First-principles data

MnFe2Co3 (space group P4/mmm), -1.2% biaxial strain in the (110) plane by r2SCAN -> average volume per atom 11.3 Å³/atom
Ca2SrCl6 (space group P-62m), at the lattice parameters of Ca2SrBr6 by MACE-MPA-0+D3(BJ) (machine-learned potential) (remark: without LO-TO splitting) -> maximum zone-center phonon frequency (no LO-TO splitting) 190 cm^-1
In3GaNAs3 (space group R3m) by r2SCAN -> average volume per atom 24.1 Å³/atom
LiZrBi (space group P4/nmm) by r2SCAN -> DOS within ~0.2 eV of E_F 0.743 states/eV per atom, G_Hill 12.04 GPa, Hill-averaged Young's modulus 32.47 GPa, elastic stiffness constant C11 67.00 GPa, elastic stiffness constant C12 16.90 GPa, elastic stiffness constant C13 21.06 GPa
FeCo4Pd (space group P3m1) by SevenNet-l3i5 (machine-learned potential) -> bulk modulus B 193 GPa
BeZn3Te4 (space group I-42m), (001) biaxial strain, ε = -1% by OFR2 -> elastic strain energy 1.938 meV/atom, mean biaxial stress (tension positive) -0.799 GPa
SrIn2O4 (space group P2_1/m) by PBEsol (remark: without LO-TO splitting) -> maximum zone-center phonon frequency (no LO-TO splitting) 568 cm^-1
Cd2ZnSeTe2 (space group Cm) by r2SCAN -> unit cell dimension a 14.63 Å, unit-cell edge length b 4.426 Å, lattice parameter c 6.282 Å, mass density 5.627 g/cm³, mean nearest-neighbour (NN) spacing 2.595 Å, interaxial angle β in the conventional cell 115.0 °
Au2Ga2Te3Se (space group C2), (001) biaxial strain, ε = -2.4% by SevenNet-l3i5 (machine-learned potential) (remark: without LO-TO splitting) -> maximum zone-center phonon frequency (no LO-TO splitting) 193 cm^-1
ScTi2Si2 (space group P4/mbm) by LDA -> calculated E_g 0.00 eV
Ni2GeSi (space group Pmc21) by r2SCAN -> DOS within ~0.2 eV of E_F 0.252 states/eV per atom
L12 FeCu3 (space group Pm-3m) by EV93 (remark: not the ground state) -> DOS within ~0.2 eV of E_F 1.365 states/eV per atom, average band velocity magnitude at E_F 1.823 10⁵ m/s, spin polarization ratio near the Fermi energy -82.65 %, maximum atom-resolved spin moment 2.691 Bohr magnetons
BiSeO (space group I4/mmm) by SG4 -> average volume per atom 20.1 Å³/atom
PbSi7C2Ge6 (space group Imm2), uniaxial strain ∥ [001]: +0.8% by LDA -> DOS within ~0.4 eV of E_F 0.217 states/eV per atom
LiYNiSi (space group F-43m), at the lattice parameters of LiYPdSi by PBEsol+DMFT -> largest screened d-shell local moment in the paramagnetic phase 0.000 Bohr magnetons, max. instantaneous d moment 1.000 Bohr magnetons
Pb5Sn3 (space group R3m) by PBEsol -> DOS within ~0.2 eV of E_F 0.208 states/eV per atom, G_Hill 13.73 GPa, Hill-averaged Young's modulus 36.21 GPa, elastic stiffness constant C11 55.22 GPa, elastic stiffness constant C12 24.29 GPa, elastic stiffness constant C13 20.25 GPa
MgNb2O5 (space group Cmcm) by SevenNet-l3i5 (machine-learned potential) -> average volume per atom 12.7 Å³/atom
LiYTe2 (space group P-3m1) by LDA -> calculated direct band gap 1.633 eV
Ta3Mg (space group P4/mmm), at the lattice parameters of Ta3In by HSE06 -> DOS within ~0.2 eV of E_F 0.668 states/eV per atom, average band velocity magnitude at E_F 4.123 10⁵ m/s
RuNi3Ge2 (space group P4mm) by r2SCAN -> formation energy per atom -0.19 eV/atom
CoPt2Ni (space group C2/m) by EAM (force field) -> average volume per atom 12.8 Å³/atom
Be2Sn2P3As (space group C2) by r2SCAN -> formation energy per atom -0.28 eV/atom
Pb2BeS3 (space group Immm) by rVV10+SOC -> average volume per atom 22.3 Å³/atom
hexagonal CdTe, P = 2 GPa by PET-OMAD-S (machine-learned potential) (remark: without LO-TO splitting) -> maximum zone-center phonon frequency (no LO-TO splitting) 158 cm^-1; vs experimental value: CdTe (F-43m) at ambient pressure: highest zone-centre phonon = 141 cm⁻¹ (Raman scattering)